Simulation summary

compound & symmetry & case & theory & remark & result & lab value \\
\hline
CuAlTe2 & #164 & - & HSE & - & calculated least direct gap 0.09 eV & CuAlTe2 (I-42d): band gap 2.06 eV \\
K4SnF3 & #217 & - & HSE & - & calculated band gap 2.77 eV & - \\
ZnV3O8 & #45 & - & r2SCAN+U & - & formation energy -2.27 eV per atom & - \\
EuSn(BO3)2 & #148 & - & r²SCAN & with spin-orbit coupling & energy above competing phases 32 meV/atom & - \\
Cu2MgAl3PS5 & #115 & - & derived from HSE06, and from the study of doping limits (r2SCAN, against HSE06's band edges) & - & span between the two doping limits 0.56 eV & - \\
PbSeO4 & #15 & - & an optimally tuned hybrid with spin-orbit coupling & - & calculated band gap 4.94 eV & PbSeO4 (P21/c): band gap 4.3 eV (powder, diffuse reflectance) \\
(021) CsIn3Br6 surface & #58 & - & r2SCAN+rVV10 & perhaps lowered by a distortion & surface energy 0.17 J/m² & - \\
Zn15Co16TiS32 & #81 & neutral S vacancy, under sulfur-rich conditions & r²SCAN & - & formation energy 3.89 eV & - \\